Calculated properties

Calculations on rhombohedral iron(III) bromide (R3̄, No. 148) (at 1 GPa) with LDA yield a maximum atom-resolved spin moment of 3.736 μB. In experiments on FeBr3 (R-3) at ambient pressure, the ordered moment is 4.9 μB (single crystal, for Fe, 4.8 K, single-crystal neutron diffraction).
Calculations on monoclinic Sn₂MnO₂Cl₂ (C2/m, No. 12) (spin-parallel state) with LDA+U yield a maximum atom-resolved spin moment of 4.020 μB.
Calculations on trigonal V₂NbS₂Se₄ (P3m1, No. 156) (opposite spins on successive (112̄0) layers) with HLE17 yield a maximum atom-resolved spin moment of 1.284 μB.
With GAM, we obtain for monoclinic GaNiLa₂O₆ (C2/m, No. 12) (opposite spins on successive (110) layers) a maximum atom-resolved spin moment of 0.729 μB.
With HSE06, we obtain for trigonal GaFeRbF₆ (P312, No. 149) (sheared by +1.2% between the [0001] and [11̄00] axes) a maximum atom-resolved spin moment of 3.635 μB and a shear stress of 0.139 GPa.
With HSE06, we obtain for orthorhombic MnMg₂CaSe₄ (Fmmm, No. 69) a maximum atom-resolved spin moment of 4.496 μB.
With PBEsol, we obtain for rhombohedral CuAlF₆ (R3̄, No. 148) a maximum atom-resolved spin moment of 1.144 μB.
With r2SCAN, we obtain for monoclinic WCuPb₂O₆ (C2/m, No. 12) a maximum atom-resolved spin moment of 0.704 μB.
Calculations on tetragonal NiRb₃O₂ (P4₂/mnm, No. 136) with HSE06 yield a maximum atom-resolved spin moment of 0.945 μB.
With WC, we obtain for orthorhombic FeLiCsS₂ (Cmme, No. 67) (spin-parallel state) a maximum atom-resolved spin moment of 3.129 μB.
Calculations on cubic Rh₂CrS₄ (Fd3̄m, No. 227) with SCAN+rVV10 yield a maximum atom-resolved spin moment of 3.177 μB.
With rVV10, we obtain for C10H14N4NiO10 (P-1) (at 2 GPa) a maximum atom-resolved spin moment of 1.597 μB.
Calculations on trigonal Mn₂PbF₆ (P3̄1m, No. 162) with LDA+U yield a maximum atom-resolved spin moment of 4.542 μB.
With HSE06, we obtain for tetragonal NiSr₃N₂O (P4/mmm, No. 123) ((001) in-plane biaxial strain of +1.5%) a maximum atom-resolved spin moment of 1.220 μB.
Calculations on Sr2LaFe3O9 (P-3m1) (+0.5% biaxial strain in the (0001) plane) with HSE06 yield a maximum atom-resolved spin moment of 3.896 μB. Measurements on unstrained Sr2LaFe3O9 (P-3c1) find an ordered moment of 2.53 μB (for Fe, 5 K, neutron powder diffraction).
Calculations on rutile vanadium dioxide (P4₂/mnm, No. 136) (up-down-up-down spin configuration) with LDA (VWN) (remark: doubtful) yield a maximum atom-resolved spin moment of 0.000 μB.